Simulation summary

Crystal & Symmetry & System & Method & Remark & Result & experimental value \\
\hline
CaMg2As2 & P-3m1 & P = 4 GPa & DFT-PBEsol & without LO-TO splitting & highest phonon wavenumber at q = 0 (without LO–TO splitting) 302 cm^-1 & - \\
ordered Zr0.5Hf0.5C & P4/mmm & - & PET-OMat-S (machine-learned potential) & - & bulk modulus B_0 229 GPa & - \\
ZrPtGe & F-43m & - & DFT-PBE & - & atomic volume 20.0 Å³/atom & ZrPtGe (Pnma): volume 16.91 Å³/atom (295 K, diffraction) \\
zirconia (ZrO2) & P42/nmc & ε_[110] = +1%, uniaxial & GW (G0W0@LDA) & - & computed minimum direct band gap 5.782 eV & ZrO2 (tetragonal, P42/nmc): smallest direct gap 5.87 eV (film, nanostructure, 5 nm layers in Al2O3 nanolaminate, Al2O3 absorption subtracted, optical transmission and reflection) \\
TiRuNiAl & P4mm & - & DFT-PBEsol & - & C13 124.4 GPa; C33 348.5 GPa; C44 89.94 GPa; free-carrier plasma energy averaged over all directions 3.615 eV; ab-plane unscreened plasma frequency 4.284 eV; Drude plasma energy ħω_p along the c axis 1.582 eV & - \\
Au2AgSn & P-6m2 & - & DFT (r2SCAN) & - & density of states within about 0.2 eV of the Fermi energy 0.487 states/eV per atom; mean Fermi velocity ⟨v_F⟩ 8.034 10⁵ m/s & - \\
Ga2AlN3 & I-4m2 & - & DFT-PBEsol & - & direction-averaged hole mass m_h (harmonic mean) 0.460 mₑ & - \\
CSi3 & R3m & - & DFT-PBEsol & - & bulk modulus B_0 109 GPa & - \\
ordered Ta0.5Nb0.5W & F-43m & - & PET-OMAD-S (machine-learned potential) & without LO-TO splitting & highest phonon wavenumber at q = 0 (without LO–TO splitting) 228 cm^-1 & - \\
NbSiAs & P4/nmm & - & DFT-PBE & - & atomic volume 16.3 Å³/atom & volume 16.04 Å³/atom (diffraction) \\
YCdGe & P63/mmc & - & DFT-PBE & - & formation enthalpy -0.46 eV per atom & - \\
InAl2P2As & I-4m2 & +3% biaxial strain in (001), no Poisson relaxation & GFN1-xTB (tight binding) & - & strain energy 18.31 meV atom⁻¹; average in-plane normal stress (+ tensile, − compressive) 3.991 GPa & - \\